{"compound": "GePt3Si2", "space_group": "#8", "method": "PET-OMat-S (machine-learned potential)", "bulk modulus B [GPa]": 125}
{"compound": "indium phosphide InP", "space_group": "#136", "method": "PET-OMAD-S (machine-learned potential)", "bulk modulus B [GPa]": 60, "lab value": "InP (F-43m): bulk modulus = 71.1 GPa"}
{"compound": "As2O2Se", "space_group": "#139", "method": "SevenNet-0 (machine-learned potential)", "bulk modulus B [GPa]": 90}
{"compound": "titanium chromium selenide TiCr5Se6", "space_group": "#162", "method": "GGA-PBEsol", "remark": "doubtful", "bulk modulus B [GPa]": 68}
{"compound": "aluminum iridium fluoride AlIrF6", "space_group": "#148", "method": "PET-OMAD-S (machine-learned potential)", "bulk modulus B [GPa]": 41}
{"compound": "niobium titanium aluminum boride NbTi2AlB", "space_group": "#123", "method": "GGA-PBEsol", "bulk modulus B [GPa]": 151}
{"compound": "AsPb4Sb3Sr2", "space_group": "#8", "method": "r²SCAN", "bulk modulus B [GPa]": 29}
{"compound": "lead tin telluride Pb5SnTe6", "space_group": "#12", "method": "PET-MAD-S 1.6 (machine-learned potential)", "bulk modulus B [GPa]": 38}